DFT results

Within r2SCAN, Sr₃Si₂As₄ (space group C2/c) is found to have a hole effective mass (harmonic mean over directions) of 0.404 m_0.
ordered Ga₀.₅Al₀.₅As (space group Cm) was studied in PBEsol, where its hole effective mass (harmonic mean over directions) equals 0.178 m_0.
Within LDA, NaLaZr₂O₆ (space group Fm-3m) (remark: doubtful) is found to have a hole effective mass (harmonic mean over directions) of 1.422 m_0.
GeSi5C6 (space group P3m1) (-1.5% uniaxial strain along [11-20]) was studied in GFN1-xTB (tight binding), where its hole effective mass (harmonic mean over directions) equals 0.895 m_0, its strain energy Es equals 2.807 meV atom⁻¹ and its uniaxial stress (tension positive) equals -5.250 GPa.
Sr₂ZrTiO₆ (space group I4/m) was studied in PBEsol (remark: doubtful), where its hole effective mass (harmonic mean over directions) equals 2.103 m_0.
Within PBE+D3(BJ)+U, Mg₇ZnSe₆Te₂ (space group Amm2) (remark: doubtful) is found to have a hole effective mass (harmonic mean over directions) of 0.686 m_0.
Within LDA, stishovite (silicon dioxide) (space group P4₂/mnm) is found to have a hole effective mass (harmonic mean over directions) of 1.253 m_0.
GeSiO4 (space group F-43m) (on the lattice of SnSiO4) was studied in PBEsol (remark: doubtful), where its hole effective mass (harmonic mean over directions) equals 1.831 m_0.
Cd5S4Se (space group R3m) (at 2 GPa) was studied in mBJ, where its hole effective mass (harmonic mean over directions) equals 0.601 m_0.
Within PBE, MgSiN2 (space group R3m) (+3% biaxial strain in the (0001) plane, other dimensions held) (remark: doubtful) is found to have a hole effective mass (harmonic mean over directions) of 0.809 m_0.
Within r²SCAN+D3(BJ)-ATM, Sr2HfSiO6 (space group Fm-3m) (remark: doubtful) is found to have a hole effective mass (harmonic mean over directions) of 1.161 m_0.
spinel Lu₂CdSe₄ (+0.5% equibiaxial strain in (110)) was studied in PBE, where its hole effective mass (harmonic mean over directions) equals 0.288 m_0, its strain energy Es equals 0.549 meV atom⁻¹ and its mean in-plane stress (negative in compression) equals 0.477 GPa.
Within r²SCAN+rVV10, GaIn₂N₃ (space group Cmcm) is found to have a hole effective mass (harmonic mean over directions) of 0.214 m_0.
PbCaSn₂O₆ (space group P4/mmm) was studied in PBE (remark: doubtful), where its hole effective mass (harmonic mean over directions) equals 1.764 m_0.
Within rev-vdW-DF2, Cs₂AlGaS₄ (space group C2) (+2.4% equibiaxial strain in (001)) (remark: doubtful) is found to have a hole effective mass (harmonic mean over directions) of 2.554 m_0.
Sr₃ZrTi₂O₉ (space group P-3m1) (shear strain of +0.75% between the [11-20] and [0001] directions) was studied in PBEsol (remark: doubtful), where its hole effective mass (harmonic mean over directions) equals 1.183 m_0.
Within PBEsol, Pb2SSe (space group P4/nmm) (+0.75% biaxial strain in the (001) plane) (remark: doubtful: the gap is so narrow that the bands may be inverted) is found to have a hole effective mass (harmonic mean over directions) of 0.105 m_0.
CsRbIn₂BrCl₅ (space group Imm2) was studied in PBEsol (remark: doubtful), where its hole effective mass (harmonic mean over directions) equals 0.614 m_0.
Al₃SbAs₂O₁₂ (space group C2) was studied in PBEsol (remark: doubtful), where its hole effective mass (harmonic mean over directions) equals 4.155 m_0.
ordered Ga₁.₅Al₀.₅O₃ (space group Cm) (+0.8% equibiaxial strain in (001)) was studied in PBEsol (remark: doubtful), where its hole effective mass (harmonic mean over directions) equals 4.535 m_0.
CaCd₂P₂ (space group P-3m1) (P = 1.5 GPa) was studied in PBE, where its hole effective mass (harmonic mean over directions) equals 0.181 m_0.
Within rVV10, CuH4VO4 (space group P-1) (remark: doubtful: the gap is so narrow that the bands may be inverted) is found to have a hole effective mass (harmonic mean over directions) of 2.083 m_0.
Within PBE+D3(BJ), MgSnO₂ (space group P4mm) (P = 2 GPa) is found to have a hole effective mass (harmonic mean over directions) of 0.906 m_0.
Within LDA, RbCaBr2I (space group Pmma) (+2.4% uniaxial strain along [001], other dimensions held) (remark: doubtful) is found to have a hole effective mass (harmonic mean over directions) of 1.049 m_0.
Mg₂CdHg₂Te₅ (space group I-4m2) (+3% equibiaxial strain in (110)) was studied in PBE, where its hole effective mass (harmonic mean over directions) equals 0.148 m_0.
Within WC, Mg₂HgSeTe₂ (space group P3m1) is found to have a hole effective mass (harmonic mean over directions) of 0.196 m_0, a Hill-averaged shear modulus GH of 12.23 GPa, an aggregate Young's modulus Y (VRH) of 33.41 GPa, an elastic modulus C11 of 65.25 GPa and an elastic modulus C12 of 34.34 GPa.
MgAl2HfO6 (space group P4/mmm) (at 6 GPa) was studied in PBE (remark: doubtful), where its hole effective mass (harmonic mean over directions) equals 0.916 m_0.
CuMnO₂ (space group P-1) (P = 10 GPa) was studied in LAK, where its hole effective mass (harmonic mean over directions) equals 2.227 m_0 and its maximum local spin moment equals 3.625 Bohr magnetons. Measurements on CuMnO2 (triclinic low-temperature crednerite (C-1 setting), P-1) at ambient pressure find an ordered moment of 3.03 μB (for Mn, 4 K, neutron powder diffraction).
Within mBJ, Cd₂ZnTe₃ (space group Cm) (under uniaxial strain of +1% in the [001] direction) is found to have a hole effective mass (harmonic mean over directions) of 0.323 m_0.
Within PBEsol, Sr₄ZrTi₃O₁₂ (space group Pmmm) (P = 4 GPa) is found to have a hole effective mass (harmonic mean over directions) of 1.238 m_0.
BaInAlO4 (space group R3m) was studied in PBEsol, where its hole effective mass (harmonic mean over directions) equals 3.247 m_0.
Within r2SCAN, Hf₂GeSiO₈ (space group Cmm2) (shear strain of +5.4% between the [001] and [100] directions) is found to have a hole effective mass (harmonic mean over directions) of 2.049 m_0, a strain energy Es of 12.14 meV atom⁻¹ and a τ of 6.938 GPa.